orthorhombic Pd4Au (Immm, no. 71) ((010) biaxial strain, ε = +0.5%) was studied in PET-OMAD-S (machine-learned potential), where its volume equals 15.0 Å³ per atom.
orthorhombic IrPtCuAl (Pmmm, no. 47) was studied in SCAN, where its calculated band gap equals 0.00 eV.
Within PBEsol, tetragonal RhGe2 (I4/mcm, no. 140) is found to have a density of states within about 0.2 eV of the Fermi level of 0.409 states/eV per atom, a shear modulus (Hill average) of 61.84 GPa, a Young's modulus (Hill average) of 164.0 GPa, an elastic constant C11 of 279.6 GPa, an elastic constant C12 of 99.10 GPa and an elastic constant C13 of 93.01 GPa.
In experiments on SnO2 (P42/mnm), the volume is 11.92 Å³/atom (diffraction). fluorite-type tin dioxide (Fm-3m, no. 225) was studied in SCAN+rVV10, where its volume equals 10.8 Å³ per atom.
Within r2SCAN, tetragonal Rb2YH5 (I4mm, no. 107) (remark: doubtful: it relaxed to a cell whose proportions differ from the given one's by over 8%) is found to have a lowest optical phonon at the zone centre (negative if imaginary) of -173.6 cm⁻¹, a mean electronic relative permittivity of 2.213, a long-wavelength refractive index (mean over directions) of 1.488 and a birefringence (extraordinary less ordinary index) of -0.043.
triclinic ordered ZnAl0.75Ga0.25PO (P1, no. 1) was studied in MACE-MPA-0 (machine-learned potential), where its volume equals 15.8 Å³ per atom.
Within r2SCAN, Zn2ZrTiN4 (P2/m) is found to have a formation energy of -0.96 eV per atom.
hexagonal YFI2 (P63/mmc, no. 194) ((11-20) biaxial strain, ε = +1.5%) was studied in HSE06+D3, where its calculated band gap equals 3.59 eV.
orthorhombic ordered Mo0.5W0.5Ge2 (Cmmm, no. 65) was studied in HSE06, where its volume equals 14.9 Å³ per atom.
Within r²SCANh, delafossite AgAlO2 (R-3m) (+1.5% shear strain between [0001] and [11-20]) is found to have a calculated smallest direct gap of 4.096 eV.
Within DD-r²SCANH, tetragonal PbSr3S4 (P4/mmm, no. 123) is found to have a calculated smallest direct gap of 2.429 eV.
monoclinic InGaAlAs3 (Cm, no. 8) was studied in r2SCAN, where its lattice constant a equals 13.63 Å, its lattice constant b equals 4.105 Å, its lattice constant c equals 5.822 Å, its density equals 4.919 g/cm³, its mean distance to the nearest neighbour equals 2.481 Å and its β of the conventional cell equals 115.3 °.
tetragonal Mg2YCu2 (I4/mmm, no. 139) was studied in HSE06, where its calculated band gap equals 0.00 eV.
Within r2SCAN, Sc2NiPd (P4/mmm) is found to have a lowest optical phonon at the zone centre (negative if imaginary) of 110.6 cm⁻¹.
Within HSE06+BSE, orthorhombic CBrN (Pmmn, no. 59) (8 GPa) is found to have a binding energy of the lowest direct exciton of 1.247 eV, an energy of the lowest bright exciton of 4.946 eV and a refractive index at 589 nm with excitons of 2.083.
Within r2SCAN, tetragonal CdAgPt2In2 (P-4m2, no. 115) is found to have a density of 10.90 g/cm³, a mean distance to the nearest neighbour of 2.747 Å and a mean distance from the Ag site to its 4 nearest neighbours of 2.755 Å.
monoclinic ordered CaTiSn0.5Si0.5O5 (C2, no. 5) was studied in PBEsol (remark: doubtful: the cell and its end members may not have kept one structure), where its energy of mixing from CaTiSiO5 and CaTiSnO5 in the C2/c structure equals 11.93 meV/atom.
Within PBEsol, orthorhombic Cd2SnZn2Te5 (Imm2, no. 44) is found to have a lowest optical phonon at the zone centre (negative if imaginary) of 18.94 cm⁻¹.
Within PBEsol, tetragonal TaAsO5 (P4/nmm, no. 129) (-2.4% uniaxial deformation along [110]) is found to have an energy relative to the unstrained cell of 3.455 meV/atom and a uniaxial stress, positive in tension of -3.540 GPa.
trigonal In4N3As (P3m1, no. 156) (-3.6% uniaxial deformation along [0001]) was studied in PBEsol, where its uniaxial stress, positive in tension equals -4.695 GPa.
orthorhombic ordered CaCuSb0.5As0.5 (Imma, no. 74) was studied in SevenNet-l3i5 (machine-learned potential), where its formation energy equals -0.68 eV per atom.
rhombohedral ordered In0.4Al0.6P (R-3m, no. 166) was studied in PBEsol, where its volume equals 17.7 Å³ per atom.
Within mBEEF, tetragonal TaW2Mo5 (I4/mmm, no. 139) is found to have a volume of 15.6 Å³ per atom.
orthorhombic CN (Pnnm, no. 58) (under uniaxial strain of +1% in the [010] direction, other dimensions fixed) was studied in PBEsol, where its energy relative to the unstrained cell equals 1.002 meV/atom and its uniaxial stress, positive in tension equals 5.127 GPa.